DFT results

- B8 BaO, -1.2% uniaxial strain along [1-100]: B3LYP calculated lowest direct band-gap energy E_dir 4.259 eV, total energy per atom referenced to zero strain 0.749 meV atom⁻¹, uniaxial stress (tension positive) -0.940 GPa [lab value: unstrained BaO (NaCl type, Fm-3m): smallest direct gap 3.98 eV (single crystal, 2 K, direct gap at X point)]
- LiCsGeF6 in P312, trigonal: GGA-PBEsol calculated lowest direct band-gap energy E_dir 6.247 eV
- NbInF6 in Fm-3m, cubic: GGA-PBEsol calculated lowest direct band-gap energy E_dir 2.838 eV
- Cs2Sb2STe2Se in P1, on the lattice of Rb2Sb2STe2Se: DD-RSH-CAM calculated lowest direct band-gap energy E_dir 2.267 eV
- NbAlPb2O6 in Pmm2, orthorhombic: M05-2X calculated lowest direct band-gap energy E_dir 5.775 eV
- InNbO4 in P21212: LDA calculated lowest direct band-gap energy E_dir 2.177 eV
- SiH4 in I-43m, cubic: HSE06+D3 calculated lowest direct band-gap energy E_dir 8.345 eV
- Pb3GeO8 in R-3, rhombohedral, on the lattice of Sn3GeO8: HISS+SOC calculated lowest direct band-gap energy E_dir 2.353 eV
- Ca3SrTe2S2 in Cmmm, orthorhombic, -1.5% biaxial strain in the (001) plane: r2SCANh+SOC calculated lowest direct band-gap energy E_dir 2.530 eV
- KH2I in Pmmn, orthorhombic: rVV10 calculated lowest direct band-gap energy E_dir 4.169 eV
- GaIn3SeS3 in Pm, monoclinic: HISS+SOC calculated lowest direct band-gap energy E_dir 2.963 eV, harmonic average of the effective mass of holes over crystal directions 0.684 m_e, modulus of rigidity (Hill average) 17.14 GPa, Hill-averaged Young's modulus 40.60 GPa, isotropic Poisson ratio (VRH) 0.184, longitudinal wave velocity of the polycrystalline aggregate 3.022 km s⁻¹
- YSH in P63/mmc, hexagonal, +2% biaxial strain in the (11-20) plane, other dimensions held: SCAN0 calculated lowest direct band-gap energy E_dir 3.917 eV, total energy per atom referenced to zero strain 7.527 meV atom⁻¹, average in-plane stress (tensile positive) 4.473 GPa
- Ag2CdSnS4 in I-42m, on the lattice of Ag2ZnSnS4: HSEsol calculated lowest direct band-gap energy E_dir 1.289 eV
- SiO2 in Cc, monoclinic, +1.6% biaxial strain in the (010) plane, other dimensions held: PBEsol+D3 calculated lowest direct band-gap energy E_dir 5.682 eV [lab value: unstrained SiO2 (P42/mnm): optical gap 8.75 eV (single crystal, 290 K, optical absorption threshold)]
- Zn2Mg3Se2Te3 in R3m, rhombohedral, +3% biaxial strain in the (10-10) plane: r²SCAN calculated lowest direct band-gap energy E_dir 1.151 eV
- PbCd2SrTeSe3 in Pm, monoclinic: DD-r2SCANH calculated lowest direct band-gap energy E_dir 2.541 eV
- SiC2N4 in Pn-3m, cubic: HSE06 calculated lowest direct band-gap energy E_dir 5.589 eV
- half-Heusler ZnLiAs in F-43m, cubic, at 4.5 GPa: B1WC calculated lowest direct band-gap energy E_dir 1.905 eV [lab value: ZnLiAs (F-43m) at ambient pressure: band gap 1.51 eV]
- ZnTe in R3m: MS-B86bl calculated lowest direct band-gap energy E_dir 1.437 eV [lab value: ZnTe (sphalerite, F-43m): band gap 2.25 eV (at Γ)]
- NbLi3S3Te in R3m, rhombohedral, -2% biaxial strain in the (0001) plane: DSH calculated lowest direct band-gap energy E_dir 4.567 eV
- InPS4 in I-4, tetragonal, +1.5% uniaxial strain along [001]: LDA calculated lowest direct band-gap energy E_dir 2.344 eV [lab value: unstrained InPS4 (I-4): band gap 3.44 eV]
- K2SrOsO6 in Fm-3m: r2SCAN+D3(BJ) calculated lowest direct band-gap energy E_dir 1.291 eV
- Mg2CaSb2O8 in P-3, trigonal: optPBE-vdW calculated lowest direct band-gap energy E_dir 2.169 eV
- Tl2MgCaBrCl5 in P1, triclinic, at 3 GPa: DD-r2SCANH calculated lowest direct band-gap energy E_dir 5.492 eV
- Al3GaSb4 in Amm2, orthorhombic: LDA (VWN) calculated lowest direct band-gap energy E_dir 0.374 eV
- Al3In2P4As in R3m, rhombohedral: HSE12s calculated lowest direct band-gap energy E_dir 1.841 eV, harmonic average of the effective mass of holes over crystal directions 0.292 m_e
- IrCaCsH6 in F-43m, cubic: LDA calculated lowest direct band-gap energy E_dir 2.721 eV
- AlAs, +1.5% biaxial strain in the (110) plane: HISS calculated lowest direct band-gap energy E_dir 3.020 eV [lab value: unstrained AlAs (F-43m): smallest direct gap 3.1 eV (300 K, at Gamma)]
- Se2Cl in C2/m, monoclinic: TM calculated lowest direct band-gap energy E_dir 1.195 eV
- GaLiSSe in I212121, orthorhombic, -3% biaxial strain in the (010) plane: r2SCANh calculated lowest direct band-gap energy E_dir 3.847 eV, total energy per atom referenced to zero strain 8.950 meV atom⁻¹, average in-plane stress (tensile positive) -2.311 GPa
- Ga2InN3 in I-4m2, tetragonal: PBEsol+D3(BJ) calculated lowest direct band-gap energy E_dir 0.710 eV
- NbLa2AsO8 in I-4m2, tetragonal, +2% biaxial strain in the (100) plane, other dimensions held: revM11 calculated lowest direct band-gap energy E_dir 11.53 eV